crystal, space group, system, experimental value, method, remark, result
NiCO3, R-3c, -, -, vdW-DF3-opt2, in its own antiferromagnetic order, magnetic moment per atom 0.00 μB per atom
Sn₄Ba₈S₁₅, No. 29, using the r2SCAN-rVV10 relaxed structure, band gap = 2.31 eV (orthorhombic), r²SCANh, -, calculated minimum direct energy gap 2.91 eV
rutile stannic oxide, No. 136, -, highest zone-centre phonon = 781 cm⁻¹ (Raman), DFT (PBE), without LO-TO splitting, highest-frequency Γ mode without LO–TO splitting 706 cm-1
ThSi2-type barium digermanide, -, -, volume = 27.93 Å³/atom (diffraction), BEEF-vdW, -, cell volume per atom 29.3 A^3/atom
alpha-zirconium, No. 194, -, "shear modulus = 32.8 GPa, Young's modulus = 96 GPa (hcp), Poisson's ratio = 0.34 (298 K), C11 = 143.68 GPa (α (hcp), single crystal, 298 K, adiabatic), C12 = 72.8 GPa (single crystal, ultrasonic), C13 = 65 GPa (hexagonal, single crystal, 298 K)", DFT (r2SCAN), -, shear modulus (isotropic average) 40.5 GPa; E (polycrystalline average) 106 GPa; Poisson's ratio (polycrystalline average) 0.313; elastic stiffness coefficient c11 152 GPa; elastic stiffness coefficient c12 64.1 GPa; elastic stiffness coefficient c13 63.5 GPa
copper zinc silicon sulfide, No. 31, at the r2SCAN geometry, "smallest direct gap = 3.32 eV (wurtz-stannite, 300 K)", HISS, -, calculated minimum direct energy gap 3.24 eV
Be₃Al₂Si₆O₁₈ beryl, -, -, "bulk modulus = 176 GPa (beryl, single crystal, 298 K, adiabatic)", rev-vdW-DF2, -, bulk modulus K 173 GPa
Ti5Si3, P63/mcm, -, volume = 15.57 Å³/atom (diffraction), revPBE, -, cell volume per atom 15.7 A^3/atom
dimolybdenum trisulfide, No. 11, -, -, B3LYP, -, spin moment per Mo atom 0.00 μ_B
Ni₁₂LaB₆, No. 36, -, -, B3LYP, -, formation enthalpy -0.33 eV per atom
CoP3, Im-3, -, -, r²SCAN+D3, -, shear modulus (isotropic average) 134 GPa; E (polycrystalline average) 316 GPa; Poisson's ratio (polycrystalline average) 0.179; elastic stiffness coefficient c11 356 GPa; elastic stiffness coefficient c12 68.5 GPa; elastic stiffness coefficient c13 68.5 GPa
niobium iron antimonide half-Heusler, -, -, a = 5.95 Å (half-Heusler), optB86b-vdW, -, lattice constant a 5.922 Å